Simulation summary

Formula  Space group  Method  Volume [Å^3/atom]  observed
GdLiCs2At6  No. 225  r2SCAN+rVV10  46  -
CsAg2HfF8  C2/m  r2SCAN meta-GGA  19  -
AlGa6Mg  No. 123  r2SCAN meta-GGA  18  -
Ce2NSCl2  Pmc21  r2SCAN+rVV10  20  -
SrCaSn2Te4  P2/m  r2SCAN+rVV10  34  -
PtRu5  No. 38  r2SCAN meta-GGA  14  -
LaAuGa2Al4  P4/mmm  r2SCAN meta-GGA  19  -
Sn3La10Ge3  No. 189  r2SCAN meta-GGA  32  -
ReNa5N4  No. 59  r2SCAN meta-GGA  15  -
Pd2AuBi  P4/mmm  r2SCAN meta-GGA  18  -
In3MgK3Cl8  No. 166  r2SCAN+rVV10  32  -
BaMg6In2  P4/mmm  r2SCAN meta-GGA  27  -
TiUK2N4  No. 10  r2SCAN meta-GGA  15  -
GaPt2LaGe  No. 129  r2SCAN meta-GGA  19  -
BeCs2Br4  No. 11  r2SCAN+rVV10  35  -
Ga3La2  No. 63  r2SCAN meta-GGA  26  -
InPS4  No. 2  r2SCAN+rVV10  23  InPS4 (I-4): volume = 23.87 Å³/atom (diffraction)
Sc2Ag2Sr3O5S2  No. 139  r2SCAN meta-GGA  16  -
Fe6YAs4  No. 187  r2SCAN meta-GGA  15  -
BiZnBa2Sb  No. 36  r2SCAN+rVV10  37  -
NpGa2SrBr8  No. 10  r2SCAN+rVV10  35  -
La6P2NS3  No. 12  r2SCAN+rVV10  25  -
Ni5Rh2Cu  I4/mmm  r2SCAN meta-GGA  12  -
Zn4Pt  No. 87  r2SCAN meta-GGA  14  -